First-principles data

Calculations on cubic AlB3As4 (P-43m) with PET-OMAD-S (machine-learned potential) yield a lattice thermal conductivity (κxx + κyy + κzz)/3 at 300 K of 87.38 W m⁻¹ K⁻¹ and an isotopically pure lattice thermal conductivity κ_pure at 300 K, averaged over x, y and z of 89.28 W m⁻¹ K⁻¹. With PET-OMAD-S (machine-learned potential), we obtain for GaInP2 (P-4m2) a lattice thermal conductivity (κxx + κyy + κzz)/3 at 300 K of 31.85 W m⁻¹ K⁻¹, a lattice thermal conductivity perpendicular to the c axis at 300 K of 35.16 W m⁻¹ K⁻¹, a κph ∥ c at 300 K of 25.22 W m⁻¹ K⁻¹ and an isotopically pure lattice thermal conductivity κ_pure at 300 K, averaged over x, y and z of 32.71 W m⁻¹ K⁻¹. Calculations on LiMgAs (F-43m) (at 10 GPa) with PBEsol (remark: doubtful) yield a lattice thermal conductivity (κxx + κyy + κzz)/3 at 300 K of 28.96 W m⁻¹ K⁻¹ and an isotopically pure lattice thermal conductivity κ_pure at 300 K, averaged over x, y and z of 29.38 W m⁻¹ K⁻¹. With PET-OMat-S (machine-learned potential), we obtain for antifluorite Na2Se (Fm-3m) (at p = 2 GPa) a lattice thermal conductivity (κxx + κyy + κzz)/3 at 300 K of 5.639 W m⁻¹ K⁻¹ and an isotopically pure lattice thermal conductivity κ_pure at 300 K, averaged over x, y and z of 5.715 W m⁻¹ K⁻¹. Calculations on cubic BN (F-43m) with PET-OMat-S (machine-learned potential) yield a lattice thermal conductivity (κxx + κyy + κzz)/3 at 300 K of 731.2 W m⁻¹ K⁻¹ and an isotopically pure lattice thermal conductivity κ_pure at 300 K, averaged over x, y and z of 1512 W m⁻¹ K⁻¹. When it is measured, the thermal conductivity is 7.4 W/(cm K) (zincblende). Calculations on ScGaN2 (P3m1) with PET-OMat-S (machine-learned potential) yield a lattice thermal conductivity (κxx + κyy + κzz)/3 at 300 K of 42.76 W m⁻¹ K⁻¹, a lattice thermal conductivity perpendicular to the c axis at 300 K of 46.54 W m⁻¹ K⁻¹, a κph ∥ c at 300 K of 35.22 W m⁻¹ K⁻¹ and an isotopically pure lattice thermal conductivity κ_pure at 300 K, averaged over x, y and z of 43.95 W m⁻¹ K⁻¹. With PET-OMAD-S (machine-learned potential), we obtain for half-Heusler CoTiSb (F-43m) a lattice thermal conductivity (κxx + κyy + κzz)/3 at 300 K of 18.43 W m⁻¹ K⁻¹ and an isotopically pure lattice thermal conductivity κ_pure at 300 K, averaged over x, y and z of 18.77 W m⁻¹ K⁻¹. Experiment gives CoTiSb (F-43m) a thermal conductivity of 19 W/(m K) (polycrystal, 295 K). With PET-OMat-S+D3(BJ) (machine-learned potential), we obtain for rhombohedral Ca2PI (R-3m) (biaxially strained by -0.8% in the (11-20) plane) a lattice thermal conductivity (κxx + κyy + κzz)/3 at 300 K of 3.487 W m⁻¹ K⁻¹, a lattice thermal conductivity perpendicular to the c axis at 300 K of 3.998 W m⁻¹ K⁻¹, a κph ∥ c at 300 K of 2.466 W m⁻¹ K⁻¹ and an isotopically pure lattice thermal conductivity κ_pure at 300 K, averaged over x, y and z of 3.504 W m⁻¹ K⁻¹. With PET-OMat-S+D3(BJ) (machine-learned potential), we obtain for alpha-quartz SiO2 (biaxially strained by +1% in the (0001) plane) a lattice thermal conductivity (κxx + κyy + κzz)/3 at 300 K of 7.158 W m⁻¹ K⁻¹, a lattice thermal conductivity perpendicular to the c axis at 300 K of 5.410 W m⁻¹ K⁻¹, a κph ∥ c at 300 K of 10.65 W m⁻¹ K⁻¹ and an isotopically pure lattice thermal conductivity κ_pure at 300 K, averaged over x, y and z of 7.176 W m⁻¹ K⁻¹. Measurements on unstrained SiO2 (quartz, P3121) find a thermal conductivity of 8.8 W/(m K) (283 K) and a thermal conductivity of 11.6 W/(m K) (single crystal, along c, 273 K). Measurements on unstrained SiO2 (α-quartz, P3121) find a thermal conductivity of 6.2 W/(m K) (single crystal, in the basal plane, 293 K). With PBEsol, we obtain for hexagonal diamond Si (P63/mmc) (at 4 GPa) (remark: doubtful) a lattice thermal conductivity (κxx + κyy + κzz)/3 at 300 K of 89.19 W m⁻¹ K⁻¹, a lattice thermal conductivity perpendicular to the c axis at 300 K of 95.70 W m⁻¹ K⁻¹, a κph ∥ c at 300 K of 76.17 W m⁻¹ K⁻¹ and an isotopically pure lattice thermal conductivity κ_pure at 300 K, averaged over x, y and z of 93.87 W m⁻¹ K⁻¹. In the lab, Si (Fd-3m) at ambient pressure shows a thermal conductivity of 149 W/(m K) (from heat flux at 100 K/cm gradient). In the lab, Si (diamond cubic, Fd-3m) at ambient pressure shows a thermal conductivity of 150 W/(m K) (300 K). In the lab, Si (diamond, Fd-3m) at ambient pressure shows a thermal conductivity of 148 W/(m K). With PET-OMat-S (machine-learned potential), we obtain for tetragonal Al2AsSb (P-4m2) (at p = 1 GPa) a lattice thermal conductivity (κxx + κyy + κzz)/3 at 300 K of 36.98 W m⁻¹ K⁻¹, a lattice thermal conductivity perpendicular to the c axis at 300 K of 38.86 W m⁻¹ K⁻¹, a κph ∥ c at 300 K of 33.20 W m⁻¹ K⁻¹ and an isotopically pure lattice thermal conductivity κ_pure at 300 K, averaged over x, y and z of 37.58 W m⁻¹ K⁻¹. With PET-OMat-S (machine-learned potential), we obtain for LiBSiO4 (I-4) a lattice thermal conductivity (κxx + κyy + κzz)/3 at 300 K of 20.99 W m⁻¹ K⁻¹, a lattice thermal conductivity perpendicular to the c axis at 300 K of 21.22 W m⁻¹ K⁻¹, a κph ∥ c at 300 K of 20.54 W m⁻¹ K⁻¹ and an isotopically pure lattice thermal conductivity κ_pure at 300 K, averaged over x, y and z of 21.40 W m⁻¹ K⁻¹. With PET-OMat-S (machine-learned potential), we obtain for rhombohedral Al4C3 (R-3m) (at 2 GPa) a lattice thermal conductivity (κxx + κyy + κzz)/3 at 300 K of 25.12 W m⁻¹ K⁻¹, a lattice thermal conductivity perpendicular to the c axis at 300 K of 26.87 W m⁻¹ K⁻¹, a κph ∥ c at 300 K of 21.62 W m⁻¹ K⁻¹ and an isotopically pure lattice thermal conductivity κ_pure at 300 K, averaged over x, y and z of 25.17 W m⁻¹ K⁻¹. With PET-OMAD-S (machine-learned potential), we obtain for cubic Mg3CaO4 (Pm-3m) a lattice thermal conductivity (κxx + κyy + κzz)/3 at 300 K of 12.89 W m⁻¹ K⁻¹ and an isotopically pure lattice thermal conductivity κ_pure at 300 K, averaged over x, y and z of 13.07 W m⁻¹ K⁻¹. With PET-OMat-S (machine-learned potential), we obtain for tetragonal AlGaP2 (P-4m2) a lattice thermal conductivity (κxx + κyy + κzz)/3 at 300 K of 43.88 W m⁻¹ K⁻¹, a lattice thermal conductivity perpendicular to the c axis at 300 K of 47.88 W m⁻¹ K⁻¹, a κph ∥ c at 300 K of 35.89 W m⁻¹ K⁻¹ and an isotopically pure lattice thermal conductivity κ_pure at 300 K, averaged over x, y and z of 45.07 W m⁻¹ K⁻¹. With PBEsol, we obtain for zinc blende ZnO a lattice thermal conductivity (κxx + κyy + κzz)/3 at 300 K of 51.31 W m⁻¹ K⁻¹ and an isotopically pure lattice thermal conductivity κ_pure at 300 K, averaged over x, y and z of 57.63 W m⁻¹ K⁻¹. Experiment gives ZnO (wurtzite, P63mc) a thermal conductivity of 0.54 W/(cm K) (300 K).